Cu2PdTe6 (P21/c) by r²SCAN+rVV10 → formation energy from the elements -0.05 eV atom⁻¹
V$_{5}$Ge$_{3}$ (I4/mcm), (100) surface plane by r²SCAN+rVV10 → electron work function 3.60 eV
AuGe15Te8Se8 (P1), (10-1) surface by r²SCAN → surface formation energy 0.22 J m⁻²
Zr3AgN (Pm-3m) by r²SCAN → shear modulus of elasticity 84 GPa, Young's modulus 214 GPa
CoNi$_{3}$Si$_{8}$ (Pm$\bar{3}$m) by r²SCAN → average energy of a set of vacancies 1.52 eV
ZnBeO$_{2}$ (I$\bar{4}$2d) by r²SCANh → calculated energy gap 4.34 eV
LiNi$_{6}$Ga$_{6}$ (Immm), (010) surface plane, spin-unpolarized by r²SCAN → surface formation energy 1.37 J m⁻²
WN2 (P6422), (10-10) surface by r²SCAN → surface formation energy 1.26 J m⁻²
C15 TiCr$_{2}$ by GGA-PBEsol → mean atomic volume 13.0 Å^3/atom [expt.: TiCr2 (P63/mmc): volume = 14.05 Å³/atom (diffraction)]
hexagonal WC (P$\bar{6}$m2) by r²SCAN+rVV10 → shear modulus of elasticity 301 GPa, Young's modulus 726 GPa [expt.: shear modulus = 270 GPa (298 K), Young's modulus = 710 GPa]
monoclinic K$_{3}$YF$_{6}$ by HSE → calculated energy gap 8.74 eV
Li$_{2}$SiOS$_{2}$ (Cmc2$_{1}$) by HSE → calculated energy gap 4.70 eV
In4HfSe8 (R3m) by HSE → calculated energy gap 1.07 eV
CuGe$_{2}$N$_{3}$ (Cmc2$_{1}$) by r²SCAN → total magnetic moment per atom 0.00 Bohr magnetons per atom
Mg$_{2}$NbN$_{3}$ (C2/c) by HSE → mean atomic volume 10.3 Å^3/atom
Hf$_{3}$ZrO$_{8}$ (I$\bar{4}$2m) by HSEsol → calculated energy gap 6.05 eV